Compound & Symmetry & Functional & Remark & Result & measured \\
\hline
zinc blende AlP & F-43m & PBEsol & - & shear modulus (Hill average) 46.00 GPa; Young's modulus (Hill average) 117.3 GPa; elastic constant C11 128.4 GPa; elastic constant C12 66.18 GPa; elastic constant C44 59.81 GPa & - \\
HfSn$_3$S$_8$ & R-3m & WC & - & volume 23 Å³ per atom & - \\
Fe2Ni & Cmme & MACE-MPA-0 (machine-learned potential) & - & bulk modulus 194 GPa & Fe2Ni (alloy, Fm-3m): bulk modulus 101.6 GPa (298 K, adiabatic) \\
ordered CuGa$_{0.5}$Al$_{0.5}$O$_2$ & P2/m & PBE & - & shortest distance from O to its first shell of neighbours 1.875 Å; longest distance from O to its first shell of neighbours 2.023 Å & - \\
fcc Pd & - & PBEsol & - & elastic constant C44 83.88 GPa & C44 71.2 GPa (0 K, adiabatic) \\
TiWC & P3m1 & SevenNet-0 (machine-learned potential) & without LO-TO splitting & highest zone-center phonon 630 cm⁻¹ & - \\
cristobalite-type BPO$_4$ & - & HSE06@PBE & - & computed smallest direct gap 9.406 eV & - \\
4H-Cu & - & PBEsol & - & volume 11 Å³ per atom & Cu (Fm-3m): volume 11.79 Å³/atom (293 K, diffraction) \\